Calculated properties

sodium hexafluorotitanate in P$\bar{3}$1m, #162 was studied in DFT (LDA), where its single-crystal elastic constant C44 equals 43.00 GPa, its ω$_{max}$(Γ) of the simulation cell equals 617.4 cm⁻¹, its Poisson's ratio (Hill) equals 0.312, its longitudinal acoustic velocity (polycrystalline average) equals 5.551 km/s, its isotropic aggregate V$_S$ equals 2.903 km/s and its θ$_D$^el equals 422.6 K.
Within HISS, the (100) surface of Cd2Hg2ZnSe5 in I-4m2 (8.5 Å film) is found to have a computed lowest direct bandgap of 1.964 eV.
Lu replacing Y ($\mathrm{Lu_{Y}}$) in YSc$_2$AlC in P4/mmm, #123 (sublattice concentration 1/8) was studied in SOGGA (remark: doubtful: the average over energy may be far from the value at the Fermi level itself, and can even change the other way), where its density of states N(E) averaged over approximately E$_F$ ± 0.4 eV equals 0.447 states/eV per atom.
The (11-20) surface plane of CoPbO6At in #149 (7.8 Å thick layer) was studied in SOGGA (remark: doubtful: it includes the strain energy of another functional's geometry), where its γ$_{surf}$ equals 0.68 J/m2.
The (101) surface of Sr2Ag in I4/mcm (15.8 Å film) was studied in DFT-r2SCAN, where its γ$_{surf}$ equals 0.44 J/m2.
Co replacing Ni ($\mathrm{Co_{Ni}}$) in MgScNi$_4$ in F$\bar{4}$3m, #216 (sublattice concentration 1/16) was studied in PBEsol+DMFT, where its long-time d-shell moment in the paramagnet (maximum over sites) equals 0.610 Bohr magnetons and its largest unscreened (instantaneous) d-shell local moment equals 1.511 Bohr magnetons.
Within r2SCAN+D3(BJ)+SOC, Hf replacing Zr ($\mathrm{Hf_{Zr}}$) in L12 ZrRh$_3$ (sublattice concentration 1/8) is found to have a density of states N(E) averaged over approximately E$_F$ ± 0.4 eV of 0.843 states/eV per atom.
Within PET-MAD-S 1.6 (machine-learned potential), CaAgSb in Pnma, #62 is found to have a cell volume per atom of 25.0 A^3/atom. In experiments on CaAgSb (Pnma), the volume is 24.75 Å³/atom (diffraction).